Computed values

At the WC level, Hg3 S1 Te2 (P1, #1) shows a calculated band gap of 0.48 eV. According to GGA-PBEsol, Ag1 Ni8 Sn3 (P-6m2, #187) has a density of 9.750 g/cm³, a mean distance to the nearest neighbour of 2.476 Å, a lattice constant a of 4.224 Å, a lattice constant c of 10.29 Å and a mean distance from the Sn site to its 11 nearest neighbours of 2.640 Å. According to r²SCAN, Ag1 Au1 Ni1 Sb1 (P3m1, #156) has a density of states within about 0.2 eV of the Fermi level of 0.428 states/eV per atom and a mean Fermi velocity of 6.128 10⁵ m/s. At the PBEsol+SOC level, Co1 In5 Yb1 (P4/mmm, #123) shows a density of states within about 0.2 eV of the Fermi level of 0.406 states/eV per atom. At the optPBE-vdW level, Cr4AgCdSe8 (F-43m) shows a formation energy of -0.49 eV/atom. According to CAM-B3LYP, C2 O4 Pt1 (P2_1/c, #14) has a calculated band gap of 5.91 eV. At the r²SCAN level, Bi2Si3O9 (P63/m) (-0.75% biaxial strain in the (10-10) plane) shows a hole mass (harmonic mean over directions) of 1.846 m_e, an energy relative to the unstrained cell of 0.948 meV/atom and a mean in-plane stress, positive in tension of -1.129 GPa. At the r²SCAN level, Au1 Co4 Cu5 Hf6 (Amm2, #38) (-0.8% uniaxial strain along [001]) shows a volume of 15.4 Å³/atom. At the r²SCAN level, CaIrO3-type gallia shows a hole mass (harmonic mean over directions) of 1.231 m_e. At the HSE level, kyanite (Al2SiO5) (-1% biaxial strain in the (001) plane) (remark: doubtful: a label or description may not fit the structure that was computed) shows a calculated smallest direct gap of 7.993 eV. Measurements on unstrained Al2SiO5 (kyanite, P-1) find a band gap of 9.4 eV (300 K, normal-incidence specular reflectance). According to HSE, Ag2 Cl4 Cu1 Li1 (Fmm2, #42) has a calculated band gap of 2.76 eV. At the rev-vdW-DF2 level, YCuPb (P63/mmc) shows a density of states within about 0.2 eV of the Fermi level of 0.349 states/eV per atom. According to mBEEF, Ag1 Pt1 (Pmmn, #59) has a density of states within about 0.4 eV of the Fermi level of 0.409 states/eV per atom. At the SevenNet-l3i5 (machine-learned potential) level, Al4 C5 Hf1 (R-3m, #166) shows a lowest optical phonon at the zone centre (negative if imaginary) of 95.07 cm⁻¹. At the GGA-PBEsol level, alpha-ditantalum carbide (-4.5% biaxial strain in the (10-10) plane) shows a volume of 12.9 Å³/atom. As measured, unstrained Ta2C (P-3m1) has a volume of 13.77 Å³/atom (293 K, diffraction). According to r²SCAN, tetragonal β-bismuth trioxide (+0.5% uniaxial strain along [110]) has a calculated band gap of 2.02 eV. Measurements on unstrained Bi2O3 (β, tetragonal, P-421c) find a band gap of 2.58 eV.